Formula  Symmetry  Case  Theory  Remark  Result  lab value
TiMn2  P63/mmc  +1% biaxial strain in the (0001) plane  PBEsol  -  volume 12.3 Å³/atom  unstrained TiMn2 (P63/mmc): volume = 13.27 Å³/atom (diffraction)
In2SnSiO7  Cm  -  PBEsol  -  density 5.532 g/cm³; mean distance to the nearest neighbour 1.835 Å; lattice constant a 6.563 Å; lattice constant b 8.875 Å; lattice constant c 5.124 Å; β of the conventional cell 100.8 °  -
Ir3NiGe2Si2  Pm  -  PBEsol  -  density 12.15 g/cm³; mean distance to the nearest neighbour 2.390 Å; lattice constant a 5.445 Å; lattice constant b 3.419 Å; lattice constant c 6.140 Å; β of the conventional cell 90.03 °  -
ScInN2  R-3m  -  PET-MAD-S 1.6 (machine-learned potential)  -  lowest optical phonon at the zone centre (negative if imaginary) 155.8 cm⁻¹  -
tetragonal zirconia  -  -  PBEsol  -  density 6.152 g/cm³; mean distance to the nearest neighbour 2.074 Å; lattice constant a 3.584 Å; lattice constant c 5.177 Å; shortest distance from Zr to another atom 2.074 Å  density = 6.09 g/cm³ (tetragonal, ceramic, Y2O3-stabilised), a = 3.592, c = 5.179 Å (diffraction)
SnBiSbSe4  -  2D form  r²SCAN  doubtful  electron affinity 4.96 eV  -
WMoS2Se2  P-3m1  -  LDA  -  calculated smallest direct gap 1.433 eV  WMoS2Se2 (alloy, P63/mmc): optical gap = 1.74 eV (nanostructure, UV-Vis absorbance)
SrFeNiO4  Cm  -  r²SCAN  -  largest spin moment on one atom 3.870 μB  -
Li3Ag3Sn2  R3m  -  r²SCAN  -  volume 17.8 Å³/atom  -
InAlO3  R-3c  -  AM05  -  calculated band gap 2.13 eV  -
L12 Pd3Fe  Pm-3m  +2.4% biaxial strain in the (001) plane, other dimensions held  MEAM (force field)  -  energy relative to the unstrained cell 17.63 meV/atom; mean in-plane stress, positive in tension 7.744 GPa  -
Hg4ZnSe5  R3m  -1% equibiaxial strain in (0001)  Stillinger-Weber (force field)  -  volume 26.6 Å³/atom  -